formula; space group; system; theory; result; lab value
Bi2BrO4Y; P4/mmm, no. 123; -; DFT-r2SCAN; "unit-cell parameter a 3.879 angstrom; lattice constant c 9.259 angstrom; crystallographic density Dx 7.757 g cm⁻³; ⟨dNN⟩ 2.406 angstrom"; a = 3.868, c = 9.144 Å (diffraction)
Nb3Ta4; P6/mmm, no. 191; -1.2% isotropic strain within the (0001) plane; DFT-r2SCAN; "unit-cell parameter a 5.149 angstrom; lattice constant c 5.544 angstrom; crystallographic density Dx 13.08 g cm⁻³; ⟨dNN⟩ 2.691 angstrom; distance from niobium to the closest atom in its first coordination shell 2.574 angstrom; maximum first-shell Nb–neighbour separation r_max 2.574 angstrom"; -
ordered HgS0.2Se0.2Te0.6; R3m, no. 160; under uniaxial strain of -1% in the [0001] direction; DFT-r2SCAN; "unit-cell parameter a 4.521 angstrom; lattice constant c 54.63 angstrom; crystallographic density Dx 7.710 g cm⁻³; ⟨dNN⟩ 2.707 angstrom; distance from sulfur to the closest atom in its first coordination shell 2.553 angstrom; maximum first-shell S–neighbour separation r_max 2.689 angstrom"; -
PRu2SiSr; I4mm, no. 107; -; DFT-r2SCAN; "unit-cell parameter a 4.144 angstrom; lattice constant c 10.49 angstrom; crystallographic density Dx 6.434 g cm⁻³; ⟨dNN⟩ 2.524 angstrom; average bond length from P to its 4 closest atoms 2.321 angstrom"; -
Al2Ti3; R-3m, no. 166; -; DFT-r2SCAN; "unit-cell parameter a 4.481 angstrom; lattice constant c 14.24 angstrom; crystallographic density Dx 3.976 g cm⁻³; ⟨dNN⟩ 2.721 angstrom"; -
As3B4Ga2Sb3; P3m1, no. 156; -; DFT-r2SCAN; "unit-cell parameter a 3.754 angstrom; lattice constant c 18.56 angstrom; crystallographic density Dx 5.667 g cm⁻³; ⟨dNN⟩ 2.231 angstrom"; -
CrMoTa4Ti4; P-1, no. 2; -2.4% isotropic strain within the (001) plane; DFT-r2SCAN; "unit-cell parameter a 5.237 angstrom; lattice constant b 5.240 angstrom; lattice constant c 6.423 angstrom; crystallographic density Dx 10.87 g cm⁻³; ⟨dNN⟩ 2.620 angstrom; distance from titanium to the closest atom in its first coordination shell 2.603 angstrom"; -
MnRu2Al; R-3m; -; DFT-r2SCAN; "unit-cell parameter a 4.208 angstrom; lattice constant c 10.28 angstrom; crystallographic density Dx 8.976 g cm⁻³; ⟨dNN⟩ 2.570 angstrom"; -
ordered HfAuIn0.25Ga0.75; P-43m, no. 215; under an applied pressure of 4 GPa; DFT-HSE06; "unit-cell parameter a 6.227 angstrom; crystallographic density Dx 12.56 g cm⁻³; ⟨dNN⟩ 2.682 angstrom; distance from gallium to the closest atom in its first coordination shell 2.682 angstrom; maximum first-shell Ga–neighbour separation r_max 2.682 angstrom; volume change -2.812 %"; -
ordered Hf0.5Zr0.25Ti0.25N; Cmmm, no. 65; -; DFT-r2SCAN; "unit-cell parameter a 6.316 angstrom; lattice constant b 8.943 angstrom; lattice constant c 3.166 angstrom; crystallographic density Dx 10.25 g cm⁻³; ⟨dNN⟩ 2.212 angstrom"; -
Cs2O6OsSr; Fm-3m, no. 225; -; DFT-r2SCAN; "unit-cell parameter a 8.771 angstrom; crystallographic density Dx 6.297 g cm⁻³; ⟨dNN⟩ 2.176 angstrom"; -
InN7Sc6; I4/mmm, no. 139; -; DFT-HSE06; "unit-cell parameter a 3.188 angstrom; lattice constant c 31.66 angstrom; crystallographic density Dx 4.982 g cm⁻³; ⟨dNN⟩ 2.234 angstrom"; -
HP-clinoenstatite MgO3Si; -; -1.5% isotropic strain within the (001) plane; DFT-HSE06; "unit-cell parameter a 9.285 angstrom; lattice constant b 8.720 angstrom; lattice constant c 5.017 angstrom; crystallographic density Dx 3.357 g cm⁻³; ⟨dNN⟩ 1.693 angstrom; distance from oxygen to the closest atom in its first coordination shell 1.582 angstrom"; unstrained MgO3Si (phase not stated): density = 3.19 g/cm³ (monoclinic)
inverse Heusler AlCoTi2; -; -; DFT-PBEsol; "unit-cell parameter a 6.061 angstrom; crystallographic density Dx 5.419 g cm⁻³; ⟨dNN⟩ 2.625 angstrom"; -
Rh3PtAl4; Pmmm; at 6 GPa; DFT-r2SCAN; "unit-cell parameter a 3.162 angstrom; lattice constant b 4.082 angstrom; lattice constant c 8.160 angstrom; crystallographic density Dx 9.645 g cm⁻³; ⟨dNN⟩ 2.563 angstrom; distance from aluminum to the closest atom in its first coordination shell 2.546 angstrom"; -
O8PtSSe; Cm, no. 8; +1.6% isotropic strain within the (010) plane; r2SCAN+D3(BJ); "unit-cell parameter a 9.921 angstrom; lattice constant c 4.727 angstrom; crystallographic density Dx 4.791 g cm⁻³; ⟨dNN⟩ 1.607 angstrom; distance from oxygen to the closest atom in its first coordination shell 1.418 angstrom; maximum first-shell O–neighbour separation r_max 1.717 angstrom"; -
CaHfNa2Te4; P2/m, no. 10; -; DFT-HSE06; "unit-cell parameter a 7.613 angstrom; lattice constant b 4.303 angstrom; lattice constant c 7.860 angstrom; crystallographic density Dx 5.249 g cm⁻³; ⟨dNN⟩ 3.021 angstrom; lattice angle β of the conventional cell 107.8 degrees"; -
Ba3Mg2; P-3m1, no. 164; -; DFT-r2SCAN; "unit-cell parameter a 6.154 angstrom; lattice constant c 7.555 angstrom; crystallographic density Dx 3.086 g cm⁻³; ⟨dNN⟩ 3.616 angstrom"; -
ordered Ge0.5Si0.5C; R3m, no. 160; under an applied pressure of 5 GPa; DFT-r2SCAN; "unit-cell parameter a 3.127 angstrom; lattice constant c 16.04 angstrom; crystallographic density Dx 4.577 g cm⁻³; ⟨dNN⟩ 1.761 angstrom; distance from germanium to the closest atom in its first coordination shell 1.952 angstrom; maximum first-shell Ge–neighbour separation r_max 1.952 angstrom"; -
AuCN; P6mm, no. 183; -; HSE06+D3; "unit-cell parameter a 3.550 angstrom; lattice constant c 5.070 angstrom; crystallographic density Dx 6.691 g cm⁻³; ⟨dNN⟩ 1.414 angstrom"; a = 3.4, c = 5.09 Å (hexagonal), density = 7.2 g/cm³ (hexagonal, 298 K)
NiPdAg2O4; P2/m; -; DFT-r2SCAN; "unit-cell parameter a 6.122 angstrom; lattice constant b 2.875 angstrom; lattice constant c 6.306 angstrom; crystallographic density Dx 7.366 g cm⁻³; ⟨dNN⟩ 1.981 angstrom; lattice angle β of the conventional cell 115.3 degrees"; -
Ca3GeO; Imma; +2.25% biaxial strain in the (001) plane; DFT-HSE06; "unit-cell parameter a 6.816 angstrom; lattice constant b 9.641 angstrom; lattice constant c 6.626 angstrom; crystallographic density Dx 3.186 g cm⁻³; ⟨dNN⟩ 2.537 angstrom; distance from oxygen to the closest atom in its first coordination shell 2.383 angstrom"; Ca3GeO (Imma): a = 6.69, b = 9.45, c = 6.69 Å (powder X-ray diffraction, on the paper's own axes)
half-Heusler LiPZn; -; under an applied pressure of 12 GPa; DFT-r2SCAN; "unit-cell parameter a 5.460 angstrom; crystallographic density Dx 4.214 g cm⁻³; ⟨dNN⟩ 2.364 angstrom; distance from lithium to the closest atom in its first coordination shell 2.364 angstrom; maximum first-shell Li–neighbour separation r_max 2.364 angstrom; volume change -12.21 %"; LiPZn (antifluorite type, F-43m) at ambient pressure: a = 5.78 Å
MgCdSc8Zr2; I4/mmm; +0.8% biaxial strain in the (110) plane; DFT-r2SCAN; "unit-cell parameter a 4.587 angstrom; lattice constant c 27.38 angstrom; crystallographic density Dx 3.915 g cm⁻³; ⟨dNN⟩ 3.179 angstrom; distance from magnesium to the closest atom in its first coordination shell 3.146 angstrom; maximum first-shell Mg–neighbour separation r_max 3.264 angstrom"; -
BaS3Sr2; P-3m1, no. 164; -; DFT-HSE06; "unit-cell parameter a 4.352 angstrom; lattice constant c 10.69 angstrom; crystallographic density Dx 3.871 g cm⁻³; ⟨dNN⟩ 3.062 angstrom; average bond length from Ba to its 6 closest atoms 3.157 angstrom"; -
Ga4NP3; Pmm2, no. 25; -; DFT-r2SCAN; "unit-cell parameter a 3.692 angstrom; lattice constant b 7.431 angstrom; lattice constant c 5.167 angstrom; crystallographic density Dx 4.520 g cm⁻³; ⟨dNN⟩ 2.164 angstrom"; -
rhombohedral NiO3Pr; -; -; DFT-PBEsol; "unit-cell parameter a 5.404 angstrom; lattice constant c 12.61 angstrom; crystallographic density Dx 7.732 g cm⁻³; ⟨dNN⟩ 1.998 angstrom; average bond length from Ni to its 6 closest atoms 1.929 angstrom"; a = 5.458, c = 13.106 Å (rhombohedral perovskite, 773 K, powder diffraction)
CsLi2Sb; Amm2, no. 38; -; DFT-PBEsol; "unit-cell parameter a 6.469 angstrom; lattice constant b 4.771 angstrom; lattice constant c 8.260 angstrom; crystallographic density Dx 3.499 g cm⁻³; ⟨dNN⟩ 2.873 angstrom"; -
Cu6NiRh; P4/mmm, no. 123; -; DFT-r2SCAN; "unit-cell parameter a 3.593 angstrom; lattice constant c 7.215 angstrom; crystallographic density Dx 9.678 g cm⁻³; ⟨dNN⟩ 2.510 angstrom"; -
AuK5O2Te; P4/mmm, no. 123; -; DFT-r2SCAN; "unit-cell parameter a 5.385 angstrom; lattice constant c 9.243 angstrom; crystallographic density Dx 3.420 g cm⁻³; ⟨dNN⟩ 2.561 angstrom"; -
ordered Mo0.25W0.75O3; Pm, no. 6; -0.8% isotropic strain within the (001) plane; DFT-HSE06; "unit-cell parameter a 3.891 angstrom; lattice constant b 7.331 angstrom; lattice constant c 7.746 angstrom; crystallographic density Dx 6.309 g cm⁻³; ⟨dNN⟩ 1.773 angstrom; distance from tungsten to the closest atom in its first coordination shell 1.740 angstrom"; -
AlB2N3; I-4m2, no. 119; +0.75% isotropic strain within the (110) plane; DFT-r2SCAN; "unit-cell parameter a 2.715 angstrom; lattice constant c 11.98 angstrom; crystallographic density Dx 3.408 g cm⁻³; ⟨dNN⟩ 1.654 angstrom; distance from nitrogen to the closest atom in its first coordination shell 1.618 angstrom; maximum first-shell N–neighbour separation r_max 1.625 angstrom"; -